First-principles data

## MgHf₂Pd₉ (P4/mmm, tetragonal), neutral Pd-site vacancy (site 3 of 4), cell size N_atoms = 24
SCAN+rVV10 results
N(E) within ~0.4 eV of EF: 0.485 states/eV per atom

## SrMgPtGa₂ (Imm2, orthorhombic)
MACE-MPA-0 (machine-learned potential) results
shear modulus (VRH average): 23.30 GPa
polycrystalline Young's modulus (Hill): 60.60 GPa
Hill-averaged Poisson ratio: 0.300
longitudinal wave speed cL in a polycrystal: 3.478 km/s
transverse sound velocity vt of the polycrystalline aggregate: 1.858 km/s
Debye temperature ΘD from the average sound velocity: 220.6 K

## (010) CdGa₄Bi₄S surface (R3m, rhombohedral), slab thickness = 6.6 Å
HISS results
remark: doubtful: it includes the strain energy of another functional's geometry
specific surface energy: 0.4 J m⁻²

## Ni5Zn2As (I4/mmm)
r²SCAN+rVV10 results
formation energy from the elements: -0.2 eV/atom

## Ru₃Rh₄Co₇ (P3m1, trigonal), Mn dopant on a Co site (site 1 of 7), x_Mn = 14.3%
PBEsol results
N(E) within ~0.4 eV of EF: 1.209 states/eV per atom
spin polarization P close to the Fermi level: -3.62 %
net spin magnetisation per cell: 7.601 μB
highest spin moment of any atom: 1.685 μB

## Cd6S5Se (Pmmm), neutral Cd interstitial, 24-atom cell, from the pure elements
SevenNet-0 (machine-learned potential) results
defect formation enthalpy ΔHf: 1.9 eV

## (001) iron(II) niobate surface (C2/m, monoclinic), slab thickness = 17.9 Å
LDA+U results
E_vac − E_CBM: 3.2 eV

## AgBi3S5 (C2/m), Cd substituting for Bi (site 1 of 3), 1 in 18
HSE06 results
remark: doubtful: the k-mesh, or the interpolation on it, may be too coarse
computed largest energy gap near the Fermi level: 1.158 eV
experimental value: undoped AgBi3S5 (C2/m): band gap 0.6 eV (polycrystal, 295 K, diffuse reflectance absorption edge)

## rock-salt ZrC (Fm-3m), Ag substituting for Zr, 1 in 16
r2SCAN results
N(E) within ~0.4 eV of EF: 0.206 states/eV per atom

## (100) CsNaHgTe₂ surface (I4̄m2, tetragonal), slab thickness = 11.9 Å
SCAN results
valence band maximum below the vacuum level: 4.3 eV

## Tl₃TiOF₅ (P1, triclinic), Sb dopant on a Ti site, 1-in-4 replacement
HSE06 results
computed largest energy gap near the Fermi level: 1.969 eV
computed highest occupied to lowest unoccupied eigenvalue gap: 1.146 eV
net spin magnetisation per cell: 1 μB
highest spin moment of any atom: 0.176 μB

## Hf3ZrS2Se6 (Pm), sheet, 1 layer
mTASK results
E_vac − E_CBM: 4.5 eV

## (010) CsTlTeSe₂ surface (C2/m, monoclinic), slab thickness = 8.1 Å
HISS results
valence band maximum below the vacuum level: 4.3 eV

## (010) BaSI surface (C2/m, monoclinic), slab thickness = 6.4 Å
HSE06 results
computed lowest direct bandgap: 3.232 eV

## (112̄0) cadmium cyanamide surface (R3̄m, rhombohedral), slab thickness = 5.3 Å
GAM results
remark: doubtful: it includes the strain energy of another functional's geometry
specific surface energy: 0.5 J m⁻²

## (001) B19 WIr surface, slab thickness = 4.8 Å
PBEsol results
specific surface energy: 2.8 J m⁻²